Within PBEsol, SSeZn2 [P-4m2, tetragonal] is found to have a lattice constant a of 3.883 Å, a lattice constant c of 5.490 Å, a density of 4.851 g/cm³, a mean distance to the nearest neighbour of 2.357 Å, a shortest distance from S to its first shell of neighbours of 2.336 Å and a longest distance from S to its first shell of neighbours of 2.336 Å.
Within PBEsol, AlBN2 [P-4m2, tetragonal] (+4.5% isotropic strain within the (001) plane) is found to have a lattice constant a of 2.922 Å, a lattice constant c of 3.994 Å, a density of 3.205 g/cm³, a mean distance to the nearest neighbour of 1.730 Å, a shortest distance from B to its first shell of neighbours of 1.686 Å and a longest distance from B to its first shell of neighbours of 1.686 Å.
Within PBEsol, hexagonal Na3P (+1% isotropic strain within the (0001) plane) is found to have a lattice constant a of 4.965 Å, a lattice constant c of 8.733 Å, a density of 1.781 g/cm³, a mean distance to the nearest neighbour of 2.870 Å, a shortest distance from Na to its first shell of neighbours of 2.866 Å and a longest distance from Na to its first shell of neighbours of 3.231 Å. Measurements on unstrained Na3P (Na3As type, P63/mmc) find a = 4.98, c = 8.8 Å. Measurements on unstrained Na3P (hexagonal, P63/mmc) find a density of 1.74 g/cm³ (calculated density).
hcp Li [P63/mmc, hexagonal] (under uniaxial strain of +3% in the [0001] direction) was studied in PBEsol (remark: doubtful: the k-mesh, or the interpolation on it, may be too coarse), where its lattice constant a equals 3.028 Å, its lattice constant c equals 5.230 Å, its mean distance to the nearest neighbour equals 3.028 Å, its shortest distance from Li to its first shell of neighbours equals 3.028 Å, its longest distance from Li to its first shell of neighbours equals 3.145 Å and its mean transverse strain equals -0.155 %. Experiment gives unstrained Li (β (A3, hcp), P63/mmc) a = 3.111 Å (below 78 K).
Within PBEsol, antifluorite Rb2Se [Fm-3m] is found to have a lattice constant a of 7.956 Å, a density of 3.296 g/cm³ and a mean distance to the nearest neighbour of 3.445 Å. As measured, it has a = 8.01 Å (cubic) and a density of 3.22 g/cm³.
α-alane (AlH3) was studied in PBEsol (remark: doubtful), where its lattice constant a equals 4.312 Å. In experiments on AlH3 (R-3c), a = 4.449, c = 11.804 Å (powder).
WC-type NNb (pressure: 3 GPa) was studied in PBEsol, where its lattice constant a equals 2.926 Å, its lattice constant c equals 2.849 Å, its density equals 8.404 g/cm³, its mean distance to the nearest neighbour equals 2.210 Å, its shortest distance from Nb to its first shell of neighbours equals 2.210 Å and its longest distance from Nb to its first shell of neighbours equals 2.210 Å. In the lab, NNb (WC type, P-6m2) at ambient pressure shows a = 2.95, c = 2.772 Å (N-deficient, NbN0.80-NbN0.90). In the lab, NNb (phase not stated) at ambient pressure shows a density of 8470 kg/m³.
Within rev-vdW-DF2, BN [P-6m2, hexagonal] (-3% isotropic strain within the (0001) plane) is found to have a lattice constant a of 2.437 Å, a density of 2.462 g/cm³, a mean distance to the nearest neighbour of 1.407 Å, a shortest distance from B to its first shell of neighbours of 1.407 Å, a longest distance from B to its first shell of neighbours of 1.407 Å and a strain normal to the (0001) plane of -0.108 %. Experimentally, unstrained BN (cubic (borazon), F-43m) has a density of 3.45 g/cm³ (single crystal). Experimentally, unstrained BN (α, hexagonal, P-6m2) has a = 2.504, c = 6.661 Å.
Within PBEsol, chalcopyrite NaPN2 [I-42d] (+4.5% biaxial strain in the (001) plane) is found to have a lattice constant a of 5.198 Å, a lattice constant c of 6.672 Å, a density of 3.020 g/cm³, a mean distance to the nearest neighbour of 1.875 Å, a shortest distance from P to its first shell of neighbours of 1.663 Å and a longest distance from P to its first shell of neighbours of 1.663 Å. Experimentally, unstrained NaPN2 (I-42d) has a = 4.972, c = 6.976 Å (quoted from Landskron et al.).
Within PBEsol, CN2Nb2W [P3m1, trigonal] is found to have a lattice constant a of 2.923 Å, a lattice constant c of 8.567 Å, a density of 10.73 g/cm³ and a mean distance to the nearest neighbour of 2.188 Å.
Within PBEsol, zinc-blende BP [F-43m] (-1% uniaxial strain along [111]) is found to have a lattice constant a of 4.511 Å, a density of 3.025 g/cm³, a mean distance to the nearest neighbour of 1.944 Å, a shortest distance from B to its first shell of neighbours of 1.944 Å, a longest distance from B to its first shell of neighbours of 1.956 Å and a mean transverse strain of 0.100 %. Experiment gives unstrained BP (cubic, F-43m) a density of 2.9 g/cm³ (298 K). Experiment gives unstrained BP (zinc blende, F-43m) a = 4.538 Å (single crystal, 100 K, single-crystal XRD).
C2GeSi [R3m, rhombohedral] (+2.4% isotropic strain within the (0001) plane) was studied in PBEsol, where its lattice constant a equals 3.224 Å, its lattice constant c equals 16.09 Å, its density equals 4.292 g/cm³, its mean distance to the nearest neighbour equals 1.785 Å, its shortest distance from Ge to its first shell of neighbours equals 2.001 Å and its longest distance from Ge to its first shell of neighbours equals 2.001 Å.
AuInPdSn [P3m1, trigonal] was studied in PBEsol, where its lattice constant a equals 4.194 Å, its lattice constant c equals 5.460 Å, its density equals 10.72 g/cm³ and its mean distance to the nearest neighbour equals 2.732 Å.
wurtzite CdSe was studied in PBEsol, where its lattice constant a equals 4.307 Å, its lattice constant c equals 7.031 Å, its density equals 5.627 g/cm³, its mean distance to the nearest neighbour equals 2.636 Å and its shortest distance from Cd to another atom equals 2.636 Å. In the lab, it shows a = 6.05 Å and a density of 5.74 g/cm³ (300 K).
MgO3Zn2 [P3m1, trigonal] was studied in PBEsol, where its lattice constant a equals 3.227 Å, its lattice constant c equals 7.857 Å, its density equals 4.760 g/cm³, its mean distance to the nearest neighbour equals 1.968 Å, its shortest distance from Mg to its first shell of neighbours equals 1.962 Å and its longest distance from Mg to its first shell of neighbours equals 1.976 Å.
B2 AlRu (pressure: 5 GPa) was studied in PBEsol, where its lattice constant a equals 2.954 Å, its density equals 8.247 g/cm³, its mean distance to the nearest neighbour equals 2.558 Å, its shortest distance from Al to its first shell of neighbours equals 2.558 Å, its longest distance from Al to its first shell of neighbours equals 2.558 Å and its change in volume equals -2.140 %. Measurements on AlRu (Pm-3m) at ambient pressure find a = 2.992 Å (diffraction). Measurements on AlRu (CsCl type (B2), Pm-3m) at ambient pressure find a density of 7.87 g/cm³ (theoretical density).
Within PBEsol, anti-CdI2-type CTa2 (under uniaxial strain of +2% in the [0001] direction) is found to have a lattice constant a of 3.082 Å, a lattice constant c of 5.019 Å, a density of 15.04 g/cm³, a mean distance to the nearest neighbour of 2.183 Å, a shortest distance from Ta to its first shell of neighbours of 2.183 Å and a longest distance from Ta to its first shell of neighbours of 2.183 Å. Experiment gives unstrained CTa2 (P-3m1) a = 3.097, c = 4.94 Å and a density of 15.1 g/cm³ (298 K).
Within PBEsol, B3 BeS (under uniaxial strain of +0.8% in the [111] direction) is found to have a lattice constant a of 4.859 Å, a density of 2.378 g/cm³, a mean distance to the nearest neighbour of 2.102 Å, a shortest distance from Be to its first shell of neighbours of 2.102 Å, a longest distance from Be to its first shell of neighbours of 2.111 Å and a mean transverse strain of -0.135 %. When unstrained BeS (ZnS type, F-43m) is measured, the density is 2.36 g/cm³. When unstrained BeS (zincblende, F-43m) is measured, a = 4.85 Å (298 K).
Within PBEsol, FLi [Fm-3m, cubic] is found to have a lattice constant a of 4.003 Å, a density of 2.686 g/cm³, a mean distance to the nearest neighbour of 2.001 Å, a shortest distance from F to its first shell of neighbours of 2.001 Å and a longest distance from F to its first shell of neighbours of 2.001 Å. In the lab, it shows a = 4.028 Å and a density of 2.646 g/cm³ (single crystal, extrapolated to 0 K).
zinc blende TeZn was studied in PBEsol, where its lattice constant a equals 6.069 Å, its density equals 5.736 g/cm³, its mean distance to the nearest neighbour equals 2.628 Å, its shortest distance from Zn to its first shell of neighbours equals 2.628 Å and its longest distance from Zn to its first shell of neighbours equals 2.628 Å. Experimentally, it has a = 6.09 Å (zincblende, 300 K) and a density of 5.6 g/cm³.
Within PBEsol, C2HfTaV [R3m, rhombohedral] is found to have a lattice constant a of 3.107 Å, a lattice constant c of 21.94 Å, a density of 11.79 g/cm³ and a mean distance to the nearest neighbour of 2.145 Å.
Within PBEsol, rock-salt YSb [Fm-3m] is found to have a lattice constant a of 6.118 Å, a density of 6.109 g/cm³, a mean distance to the nearest neighbour of 3.059 Å and a mean distance from Y to its 6 nearest neighbours of 3.059 Å. Experimentally, it has a = 6.165 Å (NaCl type) and a density of 5.97 g/cm³ (cubic).
KMgBi [P4/nmm] was studied in r²SCAN, where its lattice constant a equals 4.894 Å, its lattice constant c equals 8.409 Å, its density equals 4.491 g/cm³ and its mean distance to the nearest neighbour equals 3.216 Å. In the lab, KMgBi (P4/nmm) shows a = 4.881, c = 8.377 Å (295 K, powder X-ray diffraction).
alpha-Sn [Fd-3m, cubic] (pressure: 1 GPa) was studied in r²SCAN, where its lattice constant a equals 6.518 Å, its density equals 5.694 g/cm³, its mean distance to the nearest neighbour equals 2.823 Å, its shortest distance from Sn to its first shell of neighbours equals 2.823 Å, its longest distance from Sn to its first shell of neighbours equals 2.823 Å and its change in volume equals -2.181 %. In the lab, Sn (alpha, Fd-3m) at ambient pressure shows a = 6.489 Å. In the lab, Sn (grey, diamond, Fd-3m) at ambient pressure shows a density of 5.75 g/cm³ (298 K).
Within r²SCAN, CNNaO [R3m, rhombohedral] (-1% isotropic strain within the (11-20) plane) is found to have a lattice constant a of 3.543 Å, a lattice constant c of 14.92 Å, a density of 1.978 g/cm³, a mean distance to the nearest neighbour of 1.500 Å, a shortest distance from Na to its first shell of neighbours of 2.406 Å and a longest distance from Na to its first shell of neighbours of 2.441 Å. Experimentally, unstrained CNNaO (F5_1 type, R3m) has a density of 1.937 g/cm³. Experimentally, unstrained CNNaO (R3m) has a = 3.576, c = 15.1 Å.
Within r²SCAN, GeSiSn2 [P-4m2, tetragonal] is found to have a lattice constant a of 4.294 Å, a lattice constant c of 6.061 Å, a density of 5.026 g/cm³, a mean distance to the nearest neighbour of 2.620 Å, a shortest distance from Si to its first shell of neighbours of 2.613 Å and a longest distance from Si to its first shell of neighbours of 2.613 Å.
Within r²SCAN, GeSi [Pmma, orthorhombic] is found to have a lattice constant a of 3.921 Å, a lattice constant b of 3.926 Å, a lattice constant c of 5.544 Å, a density of 3.920 g/cm³, a mean distance to the nearest neighbour of 2.385 Å and a shortest distance from Si to its first shell of neighbours of 2.368 Å.
Within rev-vdW-DF2, graphite (C) [P63/mmc, hexagonal] (-1% isotropic strain within the (0001) plane) is found to have a lattice constant a of 2.440 Å, a lattice constant c of 6.567 Å, a density of 2.355 g/cm³, a mean distance to the nearest neighbour of 1.409 Å, a shortest distance from C to its first shell of neighbours of 1.409 Å and a longest distance from C to its first shell of neighbours of 1.409 Å. In the lab, unstrained C (graphite (A9), P63/mmc) shows a = 2.461, c = 6.707 Å. In the lab, unstrained C (lonsdaleite, P63/mmc) shows a density of 3.51 g/cm³.
C3Hf2Zr [I4/mmm, tetragonal] was studied in PBEsol, where its lattice constant a equals 3.272 Å, its lattice constant c equals 13.88 Å, its density equals 10.82 g/cm³ and its mean distance to the nearest neighbour equals 2.300 Å.
Within PBEsol, diamond-cubic Ge [Fd-3m] (at 2 GPa) is found to have a lattice constant a of 5.619 Å, a density of 5.439 g/cm³, a mean distance to the nearest neighbour of 2.433 Å, a shortest distance from Ge to its first shell of neighbours of 2.433 Å, a longest distance from Ge to its first shell of neighbours of 2.433 Å and a change in volume of -2.749 %. When Ge (Fd-3m) at ambient pressure is measured, the density is 5.36 g/cm³ (298 K). When Ge (cubic, Fd-3m) at ambient pressure is measured, a = 5.658 Å.
AlCoRhTi [P4mm, tetragonal] was studied in PBEsol, where its lattice constant a equals 3.002 Å, its lattice constant c equals 5.754 Å, its density equals 7.582 g/cm³ and its mean distance to the nearest neighbour equals 2.534 Å.
ILi [Fm-3m, cubic] (pressure: 1 GPa) was studied in r²SCAN, where its lattice constant a equals 5.914 Å, its density equals 4.298 g/cm³, its mean distance to the nearest neighbour equals 2.957 Å, its shortest distance from Li to its first shell of neighbours equals 2.957 Å, its longest distance from Li to its first shell of neighbours equals 2.957 Å and its change in volume equals -3.997 %. In experiments on ILi (Fm-3m) at ambient pressure, the density is 4.06 g/cm³ (298 K). In experiments on ILi (NaCl structure, Fm-3m) at ambient pressure, a = 6.023 Å (298 K).